DFT results

Ba2Cu3 (space group R-3m) by MACE-MPA-0 (machine-learned potential) → volume per atom 29.6 Å³/atom
VAu (space group P4/mmm) by optB86b-vdW → volume per atom 15.2 Å³/atom
LiNbPtHg (space group F-43m) by rSCAN → volume per atom 16.2 Å³/atom
Cu2GeSSe2 (space group Cmc21) by DFT-r2SCAN → volume per atom 20.4 Å³/atom
MgCu2GeTe4 (space group I-42m), at 2 gigapascals by PET-OMat-S (machine-learned potential) → volume per atom 28.0 Å³/atom
delta-HfN, -1% equibiaxial strain in (111) by DFT (LDA) → volume per atom 11.0 Å³/atom; vs experimental value: unstrained HfN (Fm-3m): volume 11.53 Å³/atom (diffraction)
MgHg2Zn3S6 (space group P3m1), at 1 GPa by DFT-HSE06 → volume per atom 22.0 Å³/atom
Sb2SnSe5 (space group P1) by r²SCAN+D3(BJ) → volume per atom 33.4 Å³/atom
TaWMo2N4 (space group P-3m1) by DFT-PBEsol → volume per atom 10.0 Å³/atom
HfTiTe4 (space group P2/m), at 1.5 gigapascals by rVV10 → volume per atom 28.4 Å³/atom
BaRh2GaAs (space group I4mm), -1% equibiaxial strain in (100) by DFT-r2SCAN → volume per atom 21.1 Å³/atom
tetragonal HfO2, -3% equibiaxial strain in (110) by PET-OMAD-S (machine-learned potential) → volume per atom 10.3 Å³/atom; vs experimental value: unstrained HfO2 (P21/c): volume 11.53 Å³/atom (diffraction)
AgCuAl6 (space group Fm-3m) by DFT (LDA) → volume per atom 15.2 Å³/atom
Sc2AgIn (space group Fm-3m) by DFT-PBEsol → volume per atom 20.6 Å³/atom
SeS (space group P1), +1.5% equibiaxial strain in (010) by r²SCAN+rVV10 (remark: doubtful: it relaxed to a cell whose proportions differ from the given one's by over 8%) → volume per atom 25.8 Å³/atom
LiTlCl2 (space group Cmcm), +3% equibiaxial strain in (010) by DFT-r2SCAN → volume per atom 26.4 Å³/atom
Fr2Ag2TiTe4 (space group C222) by PET-MAD-S 1.6+D3(BJ) (machine-learned potential) → volume per atom 36.2 Å³/atom
wurtzite InAs (space group P63mc) by r²SCAN+rVV10+SOC → volume per atom 28.1 Å³/atom; vs experimental value: InAs (F-43m): volume 27.79 Å³/atom (diffraction)
VPd2Zn (space group Fmmm) by DFT-r2SCAN → volume per atom 14.3 Å³/atom
LaSc3S4 (space group Pm-3m), -0.75% equibiaxial strain in (001) by HSE12 → volume per atom 19.6 Å³/atom
CdSnAs2 (space group P-4m2) by DFT-r2SCAN → volume per atom 28.4 Å³/atom
GeInF5 (space group C2/c) by DFT-r2SCAN → volume per atom 15.6 Å³/atom
MoCo (space group P4/mmm), +1% equibiaxial strain in (001) by TPSS → volume per atom 12.9 Å³/atom
MgCd2Se3 (space group Cmc21) by PET-OMAD-S (machine-learned potential) → volume per atom 27.5 Å³/atom
eta-AuSn4 (space group Ccce), -1.5% uniaxial deformation along [100] by DFT-HSE06 → volume per atom 25.3 Å³/atom; vs experimental value: unstrained AuSn4 (Aea2): volume 24.84 Å³/atom (diffraction)
Rb2CdF2Cl2 (space group I4/mmm) by WC → volume per atom 23.5 Å³/atom
Au2SbTe (space group P-6m2) by r²SCAN+SOC → volume per atom 24.2 Å³/atom
KCs2P (space group Fm-3m) by DFT-r2SCAN → volume per atom 38.7 Å³/atom
BaSrBiF (space group P4/nmm) by PBEsol+D3 → volume per atom 30.6 Å³/atom
Al2In2AsBi3 (space group Pmm2) by DFT-HSE06 → volume per atom 32.4 Å³/atom
Rb2AuBr (space group Cmcm) by WC → volume per atom 37.7 Å³/atom
orthorhombic perovskite YInO3, +3% equibiaxial strain in (001) by DFT-HSE06 → volume per atom 13.3 Å³/atom; vs experimental value: unstrained YInO3 (P63cm): volume 13.86 Å³/atom (diffraction)